HISS run on dihafnium silicide (Hf2Si) in I4/mcm finished: density of states within about 0.2 eV of the Fermi level = 0.244 states/eV per atom
DFT-r2SCAN run on As4Hf2Pd4Ti in P1, neutral hafnium on the arsenic site (Hf_As) (next to 2 Hf, 4 Pd and 2 Ti), 33-atom simulation cell, with respect to the elemental phases finished: defect formation energy = 0.96 eV
DFT-r2SCAN run on AuTaW(1 0 0) surface in P4/nmm, t_film = 8.2 Å finished: density of states within about 0.2 eV of the Fermi level = 0.667 states/eV per atom
HSE12s run on RbLiCl2 in P4/nmm, (100) surface, 4.7 Å film finished: ionization potential = 7.66 eV
optB86b-vdW run on LiNi2P2 in I4/mmm, substitutional cadmium on the lithium site (Cd_Li), site fraction 1/5 finished: density of states within about 0.4 eV of the Fermi level = 0.498 states/eV per atom
DFT (LDA) run on Bi5S3SbTe6 in Cm, freestanding sheet, 2-layer (remark: doubtful) finished: ionization potential = 5.04 eV
DFT-r2SCAN run on lead sesquioxide (Pb2O3) in P21/c finished: shortest distance between two atoms = 2.114 Å
TASK run on At4Ba4Pb, (001) slab, film thickness ~11 Å, plane indexed on the ordered lattice finished: ionization potential = 2.73 eV
OFR2 run on ilmenite-type ZnSnO3 in R-3, Ge substituting for Zn, 1 in 8 (remark: doubtful) finished: calculated widest gap near the Fermi level = 1.019 eV [measured: undoped ZnSnO3 (R-3): band gap 3.7 eV (powder, optical absorption)]
MACE-MPA-0 (machine-learned potential) run on Lu4O14Ti3Zr in R-3m finished: energy of formation = -3.53 eV per atom
HSE12 run on GaMg3Zn8 in Cm, neutral boron interstitial (B_i), 36-site supercell finished: density of states within about 0.4 eV of the Fermi level = 0.223 states/eV per atom
r²SCAN+rVV10 run on Pt2Cu3 in C2/m finished: density of states within about 0.4 eV of the Fermi level = 0.569 states/eV per atom